Simulation summary

Q: What does rSCAN give for Bi2InN3 (Immm, No. 71)?
A: The computed electronic band gap is 0.00 eV.

Task: estimate the GLLB-SC result for NaPO3 (R-3c, No. 167).
Answer: computed electronic band gap 7.14 eV

Q: What does HSE06@PBE give for In4GaP4As (Cm, No. 8) (remark: doubtful: the k-mesh, or the interpolation on it, may be too coarse)?
A: The computed electronic band gap is 1.19 eV.

Task: estimate the LDA result for 19H-SiC (P3m1, No. 156).
Answer: computed electronic band gap 1.94 eV
In the lab, SiC (4H polytype, P63mc) shows a band gap of 3.26 eV.

Task: estimate the PBE result for BaCaZr2O6 (P4/mmm, No. 123) (lattice fixed to that of BaSrZr2O6).
Answer: computed electronic band gap 3.18 eV

Task: estimate the rev-vdW-DF2 result for ScGe2SbTe5 (P3m1, No. 156).
Answer: computed electronic band gap 0.40 eV

Task: estimate the HSE06 result for CuCl (P4/nmm, No. 129).
Answer: computed electronic band gap 1.76 eV
Experimentally, CuCl (F-43m) has a band gap of 3.4 eV (4 K).

Q: What does PBE+rVV10L give for TiV3O6 (R3, No. 146)?
A: The computed electronic band gap is 0.00 eV.